Computed values

PBE run on Na2PdAg3 (R-3m) finished: volume = 20.7 Å³/atom
r²SCAN+rVV10 run on LaAuSb2 (P4/nmm) finished: volume = 26.1 Å³/atom; vs experimental value: volume = 25.66 Å³/atom (diffraction)
r2SCAN run on monoclinic Be1 Mg4 O25 Si10 (Cc) finished: volume = 13.4 Å³/atom
r2SCAN run on hexagonal B1 Hf1 Sc1 Te1 (P6_3mc) finished: volume = 19.3 Å³/atom